Simulation summary

| Formula | Space group | System | Theory | Remark | Result | observed |
|---|---|---|---|---|---|---|
| InAlN2 (indium aluminum nitride) | Pna21 | (010) surface, 10.0 Å thick film | LAK | - | ionization energy 5.7 eV | - |
| Na2PdC2 (sodium palladium carbide) | P-3m1 | (11-20) surface, 6.7 Å thick film | HSE06@PBE | - | E_vac − E_CBM 3.3 eV | - |
| In2Ga2AlAs5 (indium gallium aluminum arsenide) | Imm2 | (100) surface, 8.2 Å thick film | DFT (PBEsol) | - | E_vac − E_CBM 4.1 eV | - |
| face-centered cubic Rh | - | - | MEAM (force field) | - | V/N 14 Å³/atom | volume = 13.75 Å³/atom (diffraction) |
| BaAlSi (barium aluminum silicide) | P-6m2 | - | r²SCAN+rVV10 | - | D(E) averaged from about 0.4 eV below to about 0.4 eV above EF 0.487 states/eV per atom | - |
| wurtzite CdTe | P63mc | (11-20) surface, 6.9 Å thick film | DFT (LDA) | - | calculated E_gap 1.7 eV | CdTe (wurtzite, P63mc): band gap = 1.53 eV (nanostructure, micro-photoluminescence) |
| SnSO4 | Pnma | free-standing 2D crystal, 2 layers thick | DFT (LDA) | - | energy of cleavage 1.1 J/m2 | - |
| AlBAsSb | R3m | - | r²SCAN+D3(BJ) | - | D(E) averaged from about 0.2 eV below to about 0.2 eV above EF 0.161 states/eV per atom; Fermi velocity averaged over the Fermi surface 3.910 10⁵ m/s | - |
| hexagonal-diamond Ge | P63/mmc | (0001) surface, 10.0 Å film, hydrogen-capped | DFT (PBE) | - | ionization energy 4.4 eV | - |
| SnSi5 (tin silicide) | Imm2 | (010) surface, d_slab = 11.9 Å, hydrogen termination | DFT (LDA) | - | calculated E_gap 0.5 eV | - |
| roquesite (CuInS2) | - | (110) surface, 5.9 Å thick film | PBE+D4 | doubtful: it includes the strain energy of another functional's geometry | γ_surf 0.6 J/m2 | - |
| Cd2MgZnTe4 (cadmium magnesium zinc telluride) | I-4 | - | PET-MAD-S 1.6+D3(BJ) (machine-learned potential) | - | E_form -0.7 eV atom⁻¹ | - |
| NbTi3C4 | R-3m | - | WC | - | D(E) averaged from about 0.4 eV below to about 0.4 eV above EF 0.250 states/eV per atom | - |
| Pt2Si | I4/mmm | (100) surface, 5.9 Å film | DFT (PBE) | doubtful: it includes the strain energy of another functional's geometry | γ_surf 1.5 J/m2 | - |
| Sr2CaF6 (strontium calcium fluoride) | P-3m1 | (11-20) surface, 5.9 Å thick film | PET-MAD-S 1.6+D3(BJ) (machine-learned potential) | - | γ_surf 0.8 J/m2 | - |
| beta-Bi2Ti4O11 | - | Sn-for-Bi substitution (SnBi), substituted fraction x = 1/4 | DFT (PBE) | - | total magnetization of the cell 1 Bohr magnetons | - |
| chalcopyrite BeSiAs2 | - | (110) surface, 7.5 Å thick film | LAK | - | calculated minimum direct band gap 1.383 eV | - |
| FeTeS | Pmn21 | (100) surface, 5.4 Å thick film | AM05 | doubtful | work function φ 4.7 eV | - |
| MgZn2Se3 | P3m1 | B substituting for Zn (site 2 of 2), 1 in 8 | DFT (LDA) | doubtful: the moment doesn't fit the electron count, so bands are partly filled on this k-mesh | calculated maximum bandgap in the neighbourhood of the Fermi energy 0.940 eV; calculated occupied-unoccupied gap 0.000 eV | - |
| SnGeSTe | R3m | Bi-for-Ge substitution (BiGe), substituted fraction x = 1/7 | r²SCAN+rVV10 | - | cell parameter a 4.151 Å; length of lattice vector c 21.43 Å; average nearest-neighbor distance at the 6-coordinate dopant site 3.027 Å; per-atom volume change ΔV/V0 2.108 % | - |
| HfTiSi2 (hafnium titanium silicide) | Cm | - | DFT (PBEsol) | - | D(E) averaged from about 0.4 eV below to about 0.4 eV above EF 0.348 states/eV per atom | - |
| In4GaSb3As2 | Cm | - | DFT (PBEsol) | - | V/N 31 Å³/atom | - |
| Sc2TiSiO7 | Cm | neutral vacant Sc site (VSc), simulation box of 33 atoms | DFT (PBEsol) | doubtful | calculated occupied-unoccupied gap 0.157 eV | - |
| Al2CS | R3m | - | DFT (PBE) | - | frequency of the lowest Γ-point optical mode (negative values denote imaginary frequencies) 146.9 1/cm; mean electronic dielectric constant ε∞ 7.042 | - |
| ZrTiSiGe | P21/m | (010) surface, 3.7 Å thick film | DFT (PBEsol) | - | mean nearest-neighbor separation 2.570 Å; slab thickness d between the centres of the outermost atoms 2.207 Å; minimum nearest-neighbour distance 2.381 Å | - |
| BaMgC2O6 | R-3m | (11-20) surface, 5.1 Å thick film | PBE+D3(BJ) | - | calculated E_gap 3.9 eV | - |
| CrB-type ZrSi | - | (001) surface, 13.2 Å thick film | DFT (PBE) | - | D(E) averaged from about 0.2 eV below to about 0.2 eV above EF 0.366 states/eV per atom | - |
| CdSnAs2 (cadmium tin arsenide) | R-3m | neutral As on the Sn site (AsSn), simulation box of 28 atoms | DFT (PBEsol) | - | D(E) averaged from about 0.4 eV below to about 0.4 eV above EF 0.508 states/eV per atom | - |
| MoSe2 (molybdenum selenide) | - | free-standing 2D crystal | DFT (PBEsol) | - | work function φ 5.1 eV | - |
| CaAgAs | P63/mmc | (11-20) surface, 8.8 Å film | PBE+D3(BJ) | - | ionization energy 3.7 eV | - |
| NbSi2 | - | (0001) film, about 9 Å thick, with Cr for the outermost Nb | DFT (r2SCAN) | doubtful | work function φ 4.4 eV | - |
| Hf4AgCu | C2/m | - | DFT (LDA) | - | D(E) averaged from about 0.2 eV below to about 0.2 eV above EF 0.487 states/eV per atom | - |